Calculated properties

Crystal	Symmetry	System	experiment	Theory	Remark	Result
Y8C2BiSb3	Amm2	-	-	HSE06 hybrid DFT	-	average DOS within approximately ±0.4 eV of the Fermi level 0.625 states/eV per atom
V2Co	I4/mcm	-	-	DFT-LDA	-	average DOS within approximately ±0.2 eV of the Fermi level 1.143 states/eV per atom
U2Pt2In	P4/mbm	-	-	HSE06 hybrid DFT	not the ground state	net spin moment 0.9 μ_B/atom
FeCo3Ni3	R3m	-	-	SevenNet-0 (machine-learned potential)	-	K0 68 GPa
CoNiSi	P63/mmc	-	-	DFT (PBEsol)	-	E_f -0.5 eV per atom
LiBa2AgP2	P-6m2	-	-	DFT (PBEsol)	-	effective mass of electrons 0.46 m_0
Pb2GeBr6	R-3m	-	-	HSE06 hybrid DFT	doubtful	hole effective mass mh* harmonically averaged over directions 1.878 m_0
PbCd2SeTe2	P3m1	-	-	PET-OMAD-S (machine-learned potential)	-	E_f -0.3 eV per atom
ordered Ba0.5Sr0.5O2	C2/m	P = 12 GPa	-	sX-LDA	-	calculated minimum direct band gap 4.021 eV; median optical transition energy 11.94 eV
MoCu3	Fm-3m	-	-	r2SCAN meta-GGA	-	average DOS within approximately ±0.2 eV of the Fermi level 0.713 states/eV per atom; avg. Fermi velocity vF 2.840 10⁵ m/s
ordered Hf0.5Zr0.5SSe	Pm	-	-	r²SCAN+rVV10	-	calculated density 5.669 g/cc; mean NN distance 2.587 angstrom
BaIr2Tl5	Immm	P = 1.5 GPa	-	r2SCAN meta-GGA	-	average volume per atom 26 A^3/atom
WAu7	Fm-3m	-	-	DFT (PBEsol)	-	average volume per atom 17 A^3/atom
RuRh8	I4/mmm	-1% equibiaxial strain in (001)	-	DFT (PBEsol)	-	average volume per atom 13 A^3/atom
MgCdZnSe3	P63mc	-	-	SCAN+rVV10	-	calculated energy gap 1.5 eV
Bi7SbTe12	Pm	-	-	HSE12	-	calculated energy gap 1.0 eV
Sr2RuZnO6	I4/m	-	-	r2SCAN meta-GGA	-	transverse wave speed cT in a polycrystalline solid 2.740 km/s; elastic Debye temperature θD 399.0 K
NbCu2	Immm	-	-	PET-OMat-S (machine-learned potential)	doubtful: it relaxed to a cell whose proportions differ from the given one's by over 8%; without LO-TO splitting	highest optical phonon frequency at Γ 227 cm⁻¹
chromium(VI) oxide	Pm-3m	-	-	r²SCAN-L	not the ground state	net spin moment 0.6 μ_B/atom
double perovskite barium ferromolybdate	Fm-3m	-	ordered moment = 4.1 μB (for Fe, give or take 0.1, at 10 K, by neutron diffraction, on a powder)	rSCAN	-	average DOS within approximately ±0.2 eV of the Fermi level 0.184 states/eV per atom; electron spin polarization in an energy window around EF -100 %; highest spin moment of any atom 3.884 μB
CdGa2SnAs4	I-42m	-	-	PET-OMat-S+D3(BJ) (machine-learned potential)	-	softest optical mode frequency at q = 0 (negative if unstable) 38.33 cm⁻¹
FeIr3	I4/mmm	-	-	r2SCAN meta-GGA	-	E_f -0.1 eV per atom
ZrCo2	Fd-3m	-	-	optPBE-vdW	without LO-TO splitting	highest optical phonon frequency at Γ 295 cm⁻¹
YNiMn	Pmma	-	-	OFR2	-	average DOS within approximately ±0.2 eV of the Fermi level 1.231 states/eV per atom
ZnSc2SnO6	R3	-	-	MACE-MPA-0 (machine-learned potential)	-	softest optical mode frequency at q = 0 (negative if unstable) 91.20 cm⁻¹
carbon	I4/mmm	-	C (Fd-3m): volume = 5.67 Å³/atom (283 K, diffraction)	HSE06+D3(BJ)	-	average volume per atom 7 A^3/atom
FeCo2Ru5	Cmmm	-	-	SevenNet-0 (machine-learned potential)	not the ground state; doubtful: it relaxed to a cell whose proportions differ from the given one's by over 8%	K0 264 GPa
Rh	Fm-3m	+2.4% uniaxial strain along [111]	unstrained Rh (Fm-3m): volume = 13.75 Å³/atom (diffraction)	DFT (PBEsol)	-	average volume per atom 14 A^3/atom
Au2ZnSiS2Te2	C2	-	-	WC	doubtful: it includes the strain energy of another functional's geometry	E_f -0.2 eV per atom
B3P2As	P3m1	-	-	r2SCAN meta-GGA	-	hole effective mass mh* harmonically averaged over directions 0.252 m_0
LiBaAgHfS4	P-42c	-	-	r2SCAN meta-GGA	-	effective mass of electrons 0.81 m_0
ScCo2TaO6	R3	-	-	PET-OMat-S (machine-learned potential)	-	G_VRH 69.60 GPa; Young's modulus E in the Hill approximation 183.6 GPa; elastic constant C11 271.5 GPa; elastic constant C12 133.8 GPa; elastic constant C13 118.9 GPa; elastic constant C33 242.1 GPa